First-principles data

## KLaTi<sub>2</sub>O<sub>6</sub>(100) surface [I-42m, tetragonal], slab thickness = 8.2 Å
LDA results
surface energy: 1.3 J/m²

## layered LiMoO2 [R-3m], (11-20) surface, 6.9 Å film
PBEsol results
average nearest-neighbor distance ⟨d<sub>NN</sub>⟩: 2.010 Å
extent of the slab's atomic coordinates along the surface normal: 5.637 Å
smallest interatomic separation: 1.960 Å

## Co<sub>9</sub>Cu(010) surface [Amm2, orthorhombic], slab thickness = 12.5 Å
PBE results
WF: 4.5 eV

## ordered Sn<sub>0.75</sub>Si<sub>0.25</sub>O<sub>2</sub> [Cmmm, orthorhombic], nitrogen incorporated on the oxygen sublattice (N<sub>O</sub>) (next to 1 Si and 2 Sn), 1 out of 16
PBEsol results
substitution energy: 4.3 eV

## orthorhombic magnesium silicon nitride(100) surface, slab thickness = 13.2 Å
PBE+D3 results
remark: doubtful: it includes the strain energy of another functional's geometry
surface energy: 2.3 J/m²

## CaCd<sub>2</sub>Sb<sub>2</sub>(10-11) surface [P-3m1, trigonal], slab thickness = 7.1 Å
HSE06@PBE results
computed band gap E<sub>g</sub>: 1.4 eV

## YPtGa<sub>3</sub>(100) surface [I-4m2, tetragonal], slab thickness = 6.1 Å
PBEsol results
surface energy: 1.3 J/m²

## monoclinic Bi<sub>2</sub>Pd(001) surface, slab thickness = 11.2 Å
PBE results
surface energy: 0.4 J/m²

## GaAl<sub>5</sub>As<sub>6</sub> [Pmm2, orthorhombic], carbon incorporated on the arsenic sublattice (C<sub>As</sub>) (site 1 of 4), 1 out of 12
PET-OMAD-S (machine-learned potential) results
substitution energy: 2.0 eV

## AuIn<sub>2</sub>Sn<sub>2</sub> [Fmm2, orthorhombic]
r²SCAN results
near-Fermi-level density of states (DOS, window half-width ≈ 0.2 eV): 0.439 states/eV per atom

## ordered In<sub>0.5</sub>Ga<sub>0.25</sub>Al<sub>0.25</sub>N(11-20) surface [P3m1, trigonal], slab thickness = 5.1 Å
PBE results
ionization potential: 5.2 eV

## LiCoAs [P4/nmm, tetragonal]
PBE results
near-Fermi-level density of states (DOS, window half-width ≈ 0.2 eV): 0.712 states/eV per atom

## ordered Si<sub>1.5</sub>Ge<sub>0.5</sub>C [P2<sub>1</sub>, monoclinic], boron incorporated on the carbon sublattice (B<sub>C</sub>) (site 1 of 2), 1 out of 8
PBE results
remark: doubtful: it includes the strain energy of another functional's geometry
substitution energy: 0.2 eV

## 4H-zinc sulfide, indium incorporated on the zinc sublattice (In<sub>Zn</sub>) (site 1 of 2), x_In = 6.25%
HSE06 results
computed maximum gap around the Fermi energy: 2.460 eV
computed gap between the highest occupied and lowest unoccupied levels: 0.000 eV
measured: undoped ZnS (4H, P63mc): band gap = 3.85 eV

## tin diselenide (SnSe<sub>2</sub>) [I-42d, tetragonal], (110) slab, slab thickness = 10.2 Å
PBE+D3 results
computed band gap E<sub>g</sub>: 1.1 eV
measured: bulk SnSe2 (phase not stated): band gap = 1.0 eV (indirect, bulk)

## NiO8ICl [R3], sheet, 2 layers
rVV10 results
maximum site-projected spin moment: 1.525 μ_B

## ordered Zr<sub>0.5</sub>Ti<sub>0.5</sub>N [P4/mmm, tetragonal], neutral antisite zirconium on the titanium sublattice (Zr<sub>Ti</sub>), pure-element reservoirs, 32-atom supercell
SevenNet-l3i5 (machine-learned potential) results
defect formation enthalpy ΔH<sub>f</sub>: 0.0 eV

## ordered Hf<sub>0.125</sub>Ti<sub>0.875</sub>Si [Pm, monoclinic], aluminum incorporated on the silicon sublattice (Al<sub>Si</sub>) (site 8 of 8), x_Al = 12.5%
PBE results
near-Fermi-level density of states (DOS, window half-width ≈ 0.4 eV): 0.436 states/eV per atom

## ordered PtGe<sub>0.5</sub>Si<sub>0.5</sub> [Pmma, orthorhombic], neutral platinum vacancy defect (Vac<sub>Pt</sub>) (next to 2 Ge and 4 Si), 32-site supercell
PBEsol results
near-Fermi-level density of states (DOS, window half-width ≈ 0.4 eV): 0.231 states/eV per atom

## NaLaZr<sub>2</sub>O<sub>6</sub> [Imm2, orthorhombic]
r²SCAN results
unit-cell edge length a: 5.808 Å
b-axis length: 8.095 Å
lattice constant c: 5.752 Å

## K2CdZnBi2 [P-6m2], (11-20) surface, 7.2 Å film
PBE results
computed band gap E<sub>g</sub>: 0.2 eV

## BaFe<sub>2</sub>OS<sub>2</sub> [Pmmn, orthorhombic]
PBEsol results
unit-cell edge length a: 3.863 Å
b-axis length: 9.447 Å
lattice constant c: 6.469 Å
ρ: 4.630 g/cm3
average nearest-neighbor distance ⟨d<sub>NN</sub>⟩: 2.149 Å
smallest interatomic separation: 1.886 Å
measured: a = 3.998, b = 9.546, c = 6.453 Å (1.8 K, neutron powder diffraction, on the paper's own axes)

## BaSrZrPbO<sub>6</sub> [F-43m, cubic]
PBEsol results
effective mass of electrons: 0.37 mₑ

## δ-MoN [P63mc]
PBE results
unit-cell edge length a: 5.745 Å
lattice constant c: 5.672 Å
measured: a = 5.725, c = 5.608 Å (hexagonal, N superlattice)

## PbGeSSe(010) surface [Pmn2<sub>1</sub>, orthorhombic], slab thickness = 11.5 Å
PBEsol results
ionization potential: 3.6 eV

## MnCoAl2 [P4/mmm]
PET-OMat-S (machine-learned potential) results
V/N: 12 Å³ per atom

## TiSn<sub>2</sub>SSe<sub>5</sub> [Cm, monoclinic], sheet, 2-layer-thick film
PBE+D3(BJ) results
cleavage energy: 0.4 J/m²

## ordered Na<sub>0.8</sub>Li<sub>0.2</sub>F [R-3m, rhombohedral], neutral sodium vacancy defect (Vac<sub>Na</sub>) (site 1 of 2), 30-site supercell
PBEsol results
net magnetic moment of the simulation cell (spin only): 1 μ_B
maximum site-projected spin moment: 0.140 μ_B

## ordered In<sub>0.5</sub>Ga<sub>0.5</sub>P<sub>0.5</sub>As<sub>0.5</sub> [I2<sub>1</sub>2<sub>1</sub>2<sub>1</sub>, orthorhombic], neutral antisite phosphorus on the gallium sublattice (P<sub>Ga</sub>), 32-site supercell
MS2 results
computed gap between the highest occupied and lowest unoccupied levels: 0.000 eV

## Hf<sub>2</sub>SnS<sub>6</sub>, sheet
RPBE results
ionization potential: 6.5 eV

## CaNi2Si2 [I4/mmm], (100) surface, 8.0 Å film
LDA results
near-Fermi-level density of states (DOS, window half-width ≈ 0.2 eV): 0.531 states/eV per atom

## ordered PbSe<sub>0.2</sub>Te<sub>0.8</sub> [I4/mmm, tetragonal], antimony incorporated on the lead sublattice (Sb<sub>Pb</sub>) (next to 1 Se and 5 Te), x_Sb = 10%
PBEsol results
computed gap between the highest occupied and lowest unoccupied levels: 0.000 eV